First-principles data

formula	space group	system	experiment	method	result
KNa2(BF4)F2	I-4m2	-	-	HSE06	calculated band gap 7.9 eV
CClOF3	#8	-	-	rev-vdW-DF2	net magnetic moment μ 0.0 μ_B/atom
BaPdAg3	I4mm	-	-	r2SCAN	net magnetic moment μ 0.0 μ_B/atom
GaAsH2Cl2	#44	-	-	r2SCAN+D4	density 2.85 g/cc; energy relative to competing phases 5 meV per atom
β-CuI	#164	-	CuI (zincblende, F-43m): band gap = 3.1 eV	HSE06	calculated band gap 2.9 eV
LiCa4B3N6	Im-3m	-	volume = 12.86 Å³/atom (diffraction)	r2SCAN+rVV10	atomic volume 13 Å3/atom
MgCs2I4	#139	-	-	r2SCAN+rVV10	atomic volume 45 Å3/atom
CsInSiS4	I222	-	-	r2SCAN	atomic volume 33 Å3/atom
SnAc2Tl2Te5	#8	-	-	r2SCAN+rVV10	formation energy -1.1 eV per atom
KNa	P63/mmc	-	-	isotropic Eliashberg theory in PBEsol	T_c (isotropic Migdal–Eliashberg) 0.0 K
AlLiCs2H6	#225	-	-	r2SCAN+rVV10	formation energy -0.3 eV per atom
Pt2SrO4	#62	temperature: 300	-	Boltzmann equation in PET-MAD, on a structure that the potential relaxed and DFT didn't	ratio of coherences' conductivity κ_C to total lattice thermal conductivity at room temperature (Boltzmann equation, machine-learned force field) 2 %; four-phonon scattering rate normalized to the total rate for heat-carrying phonons at room temperature (BTE with MLP force constants) 4 %; cutoff MFP giving half of the total lattice thermal conductivity at room temperature by the BTE with a machine-learned force field 36.0 nm
PtAgO3	#65	-	-	HSE06	formation energy -0.2 eV per atom
Ru2YSiC	#63	-	-	r2SCAN	integrated solar absorptance A_sol of an optically flat surface 47 %; −ε_1/ε_2 at 450 nm 0.00; reflectance R at λ = 450 nm 45 %; reflectivity difference ΔR between polarisations at λ = 450 nm 10 points
Sc2RuAg2	I4/mmm	-	-	PBEsol	formation energy -0.4 eV per atom
Co5LaP3	#63	-	-	a learned potential, Reuss's bound at 300 K, on a structure that the potential relaxed and DFT didn't	Reuss bulk modulus at room temperature from a machine-learning interatomic potential 176.7 GPa